DFT results

## SnCdO$_{2}$ [P4mm], on the lattice of SnZnO2
r²SCAN+rVV10 results
calculated minimum direct energy gap: 1.235 eV

## HfZrS$_{2}$Se$_{2}$ [Cm], +0.75% uniaxial strain along [001]
PBE results
calculated minimum direct energy gap: 0.501 eV

## Ga3AlN4 [P3m1], +3% biaxial strain in the (0001) plane
GW (G0W0@PBE) results
calculated minimum direct energy gap: 3.138 eV
lab value: Ga3AlN4 (alloy, P63mc): band gap = 3.95 eV (film, 106 nm, 300 K, spectroscopic ellipsometry)

## In$_{3}$GaO$_{6}$ [R3], -2.4% biaxial strain in the (11-20) plane
PBEsol results
calculated minimum direct energy gap: 1.548 eV

## HfZrO$_{4}$ [P$\bar{4}$m2]
PBE0@PBE results
calculated minimum direct energy gap: 7.095 eV

## Bi$_{2}$InSbTe$_{6}$, 2D form
HSE06@PBE results
calculated minimum direct energy gap: 1.220 eV

## BaGaBO$_{3}$H$_{2}$ [P6$_{3}$/m], on the lattice of BaGaBO3F2
HSE06@PBE results
calculated minimum direct energy gap: 5.218 eV

## GeSb$_{2}$SeTe$_{3}$, 2D form, -0.5% uniaxial strain along a shortest lattice vector
PBE results
calculated minimum direct energy gap: 0.510 eV

## Ag$_{2}$ClI [R$\bar{3}$m]
GFN1-xTB (tight binding) results
calculated minimum direct energy gap: 1.503 eV

## 2H-SnS2 [P-3m1]
HSE06 results
calculated minimum direct energy gap: 2.397 eV
lab value: smallest direct gap = 2.88 eV (CdI2 type, single crystal, forbidden direct transitions, optical absorption)

## KBiHf2O6 [Amm2], +2.4% biaxial strain in the (001) plane, other dimensions held
MS2 results
calculated minimum direct energy gap: 3.768 eV

## KLiTa$_{2}$O$_{6}$ [R3], +1.5% biaxial strain in the (0001) plane
HSE06 results
calculated minimum direct energy gap: 4.052 eV

## W$_{4}$S$_{5}$Se$_{3}$ [Pm], Pm order with 40% unlike pairs
r²SCAN0 results
calculated minimum direct energy gap: 2.677 eV

## Pb$_{2}$TiSiO$_{6}$ [P4/mmm]
PBE results
calculated minimum direct energy gap: 0.964 eV

## Ru$_{2}$GeSi [P2$_{1}$]
LDA results
calculated minimum direct energy gap: 0.283 eV
lab value: RuSi0.5Ge0.5 (alloy, P213): band gap = 0.2 eV (electrical transport)

## Hf$_{3}$Ge$_{2}$SiN$_{8}$ [Pm]
PBEsol results
calculated minimum direct energy gap: 2.051 eV